At the PET-OMat-S (machine-learned potential) level, rhombohedral Ru4 Sc3 V1 in R-3m, #166 ((0001)-plane biaxial strain: -1.5%) shows a V/N of 16 Å³ per atom.
According to HSE06 hybrid DFT, monoclinic Hg1 Mg2 Se4 Zn1 in Cm, #8 (under uniaxial strain of +2% in the [100] direction) has a V/N of 26 Å³ per atom.
According to EAM (force field), tetragonal Fe1 Ni1 Pt6 in P4/mmm, #123 has a V/N of 14 Å³ per atom.
According to Stillinger-Weber (force field), monoclinic Cd6 S2 Se3 Te1 in Cm, #8 has a V/N of 28 Å³ per atom.
At the PET-OMAD-S (machine-learned potential) level, monoclinic Mg2 Ni2 Si3 in C2/m, #12 (under uniaxial strain of -2% in the [100] direction) shows a V/N of 14 Å³ per atom.
At the SevenNet-0 (machine-learned potential) level, tetragonal Al2 Mn1 V1 in P4/mmm, #123 ((001)-plane biaxial strain: -1.5%) shows a V/N of 14 Å³ per atom.
At the BEEF-vdW level, monoclinic Au1 In1 Ni4 in C2/m, #12 (at 5 gigapascals) shows a V/N of 13 Å³ per atom.
At the r2SCAN meta-GGA level, β-Ga2Se3 shows a V/N of 25 Å³ per atom. Measurements on it find a volume of 24.56 Å³/atom (diffraction).
According to optB86b-vdW, hexagonal Al1 Pd1 Zn2 in P63/mmc, #194 has a V/N of 15 Å³ per atom.
At the DFT (PBEsol) level, rhombohedral Ag2 Ca1 Li2 P2 in R-3m, #166 shows a V/N of 17 Å³ per atom.
According to DFT (PBEsol), tetragonal C1 Co1 La2 Mg1 in P4/mmm, #123 (at 8 gigapascals) has a V/N of 19 Å³ per atom.
According to DFT-LDA, trigonal I3 Ir1 in P-31m, #162 has a V/N of 32 Å³ per atom.
According to PET-OMat-S (machine-learned potential), triclinic B2 Ga1 In1 P4 in P1, #1 has a V/N of 17 Å³ per atom.
According to r2SCAN meta-GGA, Hf2TiW3C2 in P3m1 has a V/N of 15 Å³ per atom.
At the DFT (PBEsol) level, KAu2PSe4 in I222 shows a V/N of 27 Å³ per atom.
At the vdW-DF2 level, fluorite-type SiO2 in Fm-3m, #225 shows a V/N of 8 Å³ per atom. Experimentally, SiO2 (P3221) has a volume of 13.03 Å³/atom (diffraction).
At the HSE06 hybrid DFT level, Si4AsN3O2 in P1 (P1 order with 54% unlike pairs) shows a V/N of 13 Å³ per atom.
According to r2SCAN meta-GGA, InPS3Se in P1 has a V/N of 26 Å³ per atom.
According to DFT (PBEsol), GeP2 in Pa-3 has a V/N of 17 Å³ per atom.
At the PET-OMat-S (machine-learned potential) level, monoclinic Cd1 Pb4 Te5 in C2/m, #12 (at 6 gigapascals) shows a V/N of 30 Å³ per atom.
According to EAM (force field), Fe3Ni in Immm has a V/N of 11 Å³ per atom.
According to PET-OMat-S (machine-learned potential), B-type Sc2O3 in C2/m (at 6 GPa) has a V/N of 11 Å³ per atom. When Sc2O3 (Ia-3) at ambient pressure is measured, the volume is 11.96 Å³/atom (diffraction).
At the rev-vdW-DF2 level, rhombohedral C2 Hf1 Ta1 in R-3m, #166 ((10-10)-plane biaxial strain: -2%) shows a V/N of 11 Å³ per atom.
At the DFT (PBEsol) level, tetragonal Co1 Pt2 Sc3 in P4/mmm, #123 (at 8 gigapascals) shows a V/N of 16 Å³ per atom.
According to HSE06 hybrid DFT, orthorhombic WO3 in Pbcn, #60 ((001)-plane biaxial strain: -3%) has a V/N of 13 Å³ per atom. In experiments on unstrained WO3 (P21/c), the volume is 13.22 Å³/atom (diffraction).
According to PET-OMAD-S (machine-learned potential), rhombohedral Al5 As1 In2 P6 in R3m, #160 ((11-20)-plane biaxial strain: +1.5%) has a V/N of 23 Å³ per atom.
At the HSE06 hybrid DFT level, orthorhombic Ni1 Ru2 in Cmcm, #63 shows a V/N of 12 Å³ per atom.
According to r2SCAN+D3(BJ), rhombohedral Sn1 Te2 in R-3m, #166 (at 2 gigapascals) has a V/N of 30 Å³ per atom.
At the PET-MAD-S 1.6 (machine-learned potential) level, orthorhombic As3 In4 N1 in Pmm2, #25 shows a V/N of 25 Å³ per atom.
According to r2SCAN+rVV10, B2 RhIn has a V/N of 16 Å³ per atom. Experimentally, RhIn (Pm-3m) has a volume of 16.32 Å³/atom (diffraction).
According to r2SCAN meta-GGA, orthorhombic Hg4 Mg1 Se1 Te4 in Imm2, #44 has a V/N of 34 Å³ per atom.
At the PET-OMat-S (machine-learned potential) level, Hf2Te in C2/m (+3% biaxial strain in the (001) plane) shows a V/N of 25 Å³ per atom.